formula	space group	case	observed	functional	remark	result
zinc blende CdSe	F$\bar{4}$3m	+3% uniaxial deformation along [111]	unstrained CdSe (zincblende, F-43m): hole mobility 10 cm²/(V s) (intrinsic); unstrained CdSe (β, F-43m): electron mobility 500 cm²/(V s) (single crystal, 300 K, largest measured, nearly pure)	PBEsol on HSE06 bands + SOC	-	electron mobility at 300 K (mean over directions) 752.0 cm²/(V s); electron mobility at 300 K (along the stress) 761.1 cm²/(V s); electron mobility at 300 K (across the stress, on average) 747.4 cm²/(V s); hole mobility at 300 K (mean over directions) 61.42 cm²/(V s); hole mobility at 300 K (along the stress) 28.91 cm²/(V s); hole mobility at 300 K (across the stress, on average) 77.68 cm²/(V s)
orthorhombic MnFe$_{2}$Pb$_{3}$	Cmmm	-	-	PET-OMat-S (machine-learned potential)	-	lowest optical phonon at the zone centre (negative if imaginary) 27.79 cm⁻¹
hexagonal LaNi$_{3}$Cu$_{2}$	P6/mmm	biaxial ε$_{∥}$ = -2.4%, (0001) plane	-	DFT-PBEsol	without LO-TO splitting	highest zone-center phonon 301 cm⁻¹
tetragonal MgWPd$_{6}$	P4/mmm	-	-	DFT (LDA)	-	density of states within about 0.2 eV of the Fermi level 0.368 states/eV per atom
wurtzite GaAs	P6$_{3}$mc	biaxial ε$_{∥}$ = -1.5%, (11$\bar{2}$0) plane	-	MS1	-	energy relative to the unstrained cell 4.029 meV/atom; mean in-plane stress, positive in tension -1.991 GPa
rhombohedral Hg$_{2}$Zn$_{3}$S$_{3}$Te$_{2}$	R3m	at the lattice parameters of Cd$_{2}$Zn$_{3}$S$_{3}$Te$_{2}$	-	hybrid DFT (HSE06)	-	calculated band gap 0.0 eV
monoclinic Ag$_{4}$Ni	C2/m	-	-	DFT (r2SCAN)	-	density of states within about 0.4 eV of the Fermi level 0.531 states/eV per atom
triclinic SO$_{2}$	P1	at a pressure of 2 GPa	SO2 (Aea2) at ambient pressure: volume 18.45 Å³/atom (143 K, diffraction)	PET-MAD-S 1.6+D3(BJ) (machine-learned potential)	-	volume 16 Å³ per atom
quaternary Heusler MnCoNiSn	-	biaxial ε$_{∥}$ = +0.5%, (001) plane	-	MACE-MPA-0 (machine-learned potential)	-	lowest optical phonon at the zone centre (negative if imaginary) 168.7 cm⁻¹
trigonal SbAuNiSn	P3m1	-	-	DFT (LDA)	-	density of states within about 0.2 eV of the Fermi level 0.410 states/eV per atom; mean Fermi velocity 7.510 10⁵ m/s
tetragonal Ta$_{3}$In	P4/mmm	-	-	DFT (r2SCAN)	-	volume 19 Å³ per atom
VSi2	Fddd	-0.5% biaxial strain in the (100) plane	-	DFT-PBEsol	without LO-TO splitting	highest zone-center phonon 486 cm⁻¹
Zr4Sn2CN	P-3m1	-	-	DFT (LDA)	-	formation energy -1.2 eV per atom
monoclinic TaPTe	C2/m	-	-	PET-MAD-S 1.6 (machine-learned potential)	-	volume 20 Å³ per atom
tetragonal Mg$_{3}$Rh$_{4}$Al	P4/mmm	-	-	DFT (r2SCAN)	-	phonon-limited resistivity at 300 K 5 μΩ cm
tetragonal In$_{2}$SbBi	I$\bar{4}$2d	-	-	AM05	-	formation energy 0.0 eV per atom
AgSn2Sb	R-3m	-	-	DFT-PBEsol	without LO-TO splitting	highest zone-center phonon 123 cm⁻¹
monoclinic LaAuSe$_{2}$	C2/m	-	-	DFT-PBEsol	-	lowest optical phonon at the zone centre (negative if imaginary) 28.09 cm⁻¹
tetragonal YZnNiGe$_{2}$	I$\bar{4}$m2	-	-	WC	doubtful: it includes the strain energy of another functional's geometry	formation energy -0.6 eV per atom
Ti$_{2}$CGe MAX phase	-	+1.5% biaxial strain in (10$\bar{1}$0), no Poisson relaxation	-	MACE-MPA-0 (machine-learned potential)	-	energy relative to the unstrained cell 6.268 meV/atom; mean in-plane stress, positive in tension 4.905 GPa
tetragonal Fe$_{2}$CoGe	P4/mmm	+1% biaxial strain in (100), no Poisson relaxation	unstrained Fe2CoGe (F-43m): saturation moment per atom 1.25 μB (polycrystal, 5 K, SQUID magnetometry at 5 T)	hybrid DFT (HSE06)	-	magnetic moment 2.0 μB per atom
tetragonal NbRh	P4/mmm	-	-	DFT-PBEsol	-	formation energy -0.4 eV per atom
tetragonal Ga$_{2}$Al$_{3}$N$_{5}$	I4/mmm	-	Al0.6Ga0.4N (alloy, wurtzite, P63mc): band gap 4.72 eV (film, 295 K, optical transmission)	TASK	-	calculated band gap 3.4 eV
orthorhombic TiZn$_{5}$	Cmmm	-	-	DFT (r2SCAN)	without LO-TO splitting	highest zone-center phonon 273 cm⁻¹
tetragonal Sc$_{2}$NiAl	P4/mmm	-	-	DFT-PBEsol	-	bulk modulus 95 GPa
La4Se3O4	Amm2	-2.4% biaxial strain in the (010) plane, other dimensions held	unstrained La4Se3O4 (Amm2): optical gap 1.9 eV (roughly, at an unstated temperature, by diffuse reflectance)	hybrid DFT (HSE06)	-	calculated smallest direct gap 1.892 eV
cubic CaMgScIn	F$\bar{4}$3m	-	-	SOGGA	-	elastic constant C44 51.32 GPa; Poisson's ratio (Hill average) 0.237; longitudinal speed of sound in a polycrystal 4.841 km/s; transverse speed of sound in a polycrystal 2.842 km/s; elastic Debye temperature 323.1 K
Li6SbO5I	F-43m	-	-	vdW-DF2	-	elastic constant C44 35.12 GPa; Poisson's ratio (Hill average) 0.254; longitudinal speed of sound in a polycrystal 5.118 km/s; transverse speed of sound in a polycrystal 2.939 km/s; elastic Debye temperature 406.2 K
orthorhombic Ga$_{3}$In$_{2}$As$_{4}$Sb	Imm2	-	-	HSE12s	-	calculated band gap 0.4 eV
tetragonal BaCuIn$_{3}$	I$\bar{4}$m2	-	-	DFT (LDA)	-	density of states within about 0.2 eV of the Fermi level 0.422 states/eV per atom
monoclinic ZnGa$_{2}$S$_{2}$Te$_{2}$	C2	-	-	HISS	-	elastic Debye temperature 263.6 K
tetragonal ScAu$_{2}$Zn	P4/mmm	-	-	DFT-PBEsol	-	formation energy -0.6 eV per atom